Ca3MgO4 (Cmmm), +1.6% uniaxial strain along [001]
functional: r²SCAN
remark: without LO-TO splitting
maximum zone-center phonon frequency (no LO-TO splitting): 532 cm-1

tetragonal Ag5Al (P4/mmm), uniaxial [100] strain of -0.75%
functional: PBEsol
remark: without LO-TO splitting
maximum zone-center phonon frequency (no LO-TO splitting): 252 cm-1

rhombohedral cadmium cyanamide (R-3m)
functional: r²SCAN
remark: without LO-TO splitting
maximum zone-center phonon frequency (no LO-TO splitting): 2042 cm-1

hexagonal NaGeP (P63mc)
functional: PBEsol
remark: without LO-TO splitting
maximum zone-center phonon frequency (no LO-TO splitting): 370 cm-1

NaCl-type magnesium selenide, uniaxial [111] strain of -2%
functional: PET-OMat-S (machine-learned potential)
remark: without LO-TO splitting
maximum zone-center phonon frequency (no LO-TO splitting): 183 cm-1

tetragonal BeAu2Br4 (I-42m)
functional: PET-OMAD-S (machine-learned potential)
remark: without LO-TO splitting
maximum zone-center phonon frequency (no LO-TO splitting): 478 cm-1

m-lanthanum niobate, (001) plane strained biaxially by -2.4%
functional: PBEsol
remark: without LO-TO splitting
maximum zone-center phonon frequency (no LO-TO splitting): 789 cm-1
measured: LaNbO4 (C2/c): highest zone-centre phonon = 803 cm⁻¹ (at room temperature, by Raman spectroscopy, on a polycrystal)

L12 Pt3Ga
functional: HSE06
remark: without LO-TO splitting
maximum zone-center phonon frequency (no LO-TO splitting): 200 cm-1

hexagonal ScGaAlN3 (P63mc)
functional: r²SCAN
remark: without LO-TO splitting
maximum zone-center phonon frequency (no LO-TO splitting): 790 cm-1

cubic Pt7Ga (Fm-3m)
functional: GFN1-xTB (tight binding)
remark: without LO-TO splitting
maximum zone-center phonon frequency (no LO-TO splitting): 167 cm-1

CrMn2Ni (Fm-3m)
functional: PBEsol
remark: doubtful; without LO-TO splitting
maximum zone-center phonon frequency (no LO-TO splitting): 259 cm-1

Ti2HgCl4 (C2/m), at 1.5 GPa
functional: rVV10
remark: without LO-TO splitting
maximum zone-center phonon frequency (no LO-TO splitting): 385 cm-1

rhombohedral TiTaCN (R-3m)
functional: PBEsol
remark: without LO-TO splitting
maximum zone-center phonon frequency (no LO-TO splitting): 713 cm-1

orthorhombic MgCu2SiS4 (Pmn21), (001) plane strained biaxially by +1.5%
functional: PBEsol
remark: without LO-TO splitting
maximum zone-center phonon frequency (no LO-TO splitting): 501 cm-1

C40 CrSi2 (P6222)
functional: PBEsol
remark: without LO-TO splitting
maximum zone-center phonon frequency (no LO-TO splitting): 483 cm-1
measured: highest zone-centre phonon = 456 cm⁻¹ (single crystal, 295 K, circularly polarised Raman)

half-Heusler TiRhBi
functional: PBEsol
remark: without LO-TO splitting
maximum zone-center phonon frequency (no LO-TO splitting): 211 cm-1

orthorhombic TiSi3C4 (Amm2)
functional: PET-OMAD-S (machine-learned potential)
remark: without LO-TO splitting
maximum zone-center phonon frequency (no LO-TO splitting): 802 cm-1

cubic perovskite rubidium magnesium chloride
functional: PBEsol
remark: without LO-TO splitting
maximum zone-center phonon frequency (no LO-TO splitting): 277 cm-1

tetragonal ReAg8 (I4/mmm)
functional: MACE-MPA-0 (machine-learned potential)
remark: without LO-TO splitting
maximum zone-center phonon frequency (no LO-TO splitting): 142 cm-1

orthorhombic Sr2IrRhN2 (Pmmm)
functional: HSE06
remark: without LO-TO splitting
maximum zone-center phonon frequency (no LO-TO splitting): 856 cm-1

Hg3BiClI2 (Pm), on the lattice of Cd3BiClI2
functional: LDA+SOC
remark: without LO-TO splitting
maximum zone-center phonon frequency (no LO-TO splitting): 215 cm-1

CsAgSe (P4/nmm)
functional: PET-MAD-S 1.6 (machine-learned potential)
remark: without LO-TO splitting
maximum zone-center phonon frequency (no LO-TO splitting): 130 cm-1

CsRbPb2STe2 (Cm), +3.6% shear strain between [001] and [010]
functional: PBEsol
remark: without LO-TO splitting
maximum zone-center phonon frequency (no LO-TO splitting): 235 cm-1

hexagonal Zr6CoSe2 (P-62m)
functional: MACE-MPA-0 (machine-learned potential)
remark: without LO-TO splitting
maximum zone-center phonon frequency (no LO-TO splitting): 205 cm-1